Formula, Space group, Case, Method, Remark, Cell volume per atom [A^3/atom], experimental value
SiAl7, #123, -, PBEsol, -, 15.9, -
Co3CuTe4, #10, -, MACE-MPA-0 (machine-learned potential), -, 18.7, -
SiZr2TiO8, #82, -, WC, -, 10.3, -
CrB-type yttrium monosilicide, -, "biaxial ε∥ = +2.4%, (100) plane", PBE, -, 22.4, -
B3 magnesium oxide, -, -, LDA, -, 11.6, "MgO (Fm-3m): volume = 9.34 Å³/atom (300 K, diffraction)"
B3Al2Sb5, #119, "biaxial ε∥ = -0.5%, (001) plane", CHGNet 0.3.0 (machine-learned potential), doubtful: it relaxed to a cell whose proportions differ from the given one's by over 8%, 22.0, -
cubic indium oxide, -, -, PET-OMAD-S (machine-learned potential), -, 13.2, volume = 12.94 Å³/atom (diffraction)
W3Mo5N8, #12, -1% axial strain in the [001] direction, r²SCAN, doubtful: the cell may not be fully relaxed, 10.0, -
YScO3, R-3c, -, LDA, -, 11.8, -
LiCuH2, #194, -, PBE, -, 7.4, -
tetragonal sodium niobate, #127, "biaxial ε∥ = -1%, (110) plane", PBE, -, 12.0, unstrained NaNbO3 (Pbcm): volume = 11.92 Å³/atom (diffraction)
Sn, Pm-3m, -, PBE, -, 29.5, "Sn (I41/amd): volume = 27.06 Å³/atom (298 K, diffraction)"
MgCd2Zn3O6, #8, -3% axial strain in the [001] direction, MACE-MPA-0 (machine-learned potential), -, 13.7, -
Cs2Pb2Br3I3, Pmmm, at 1 GPa, PBEsol, -, 42.6, -
CdMgV2O7, #5, -, SevenNet-l3i5 (machine-learned potential), -, 13.7, -
AgAuPb4, I422, -, MACE-MPA-0 (machine-learned potential), -, 26.9, -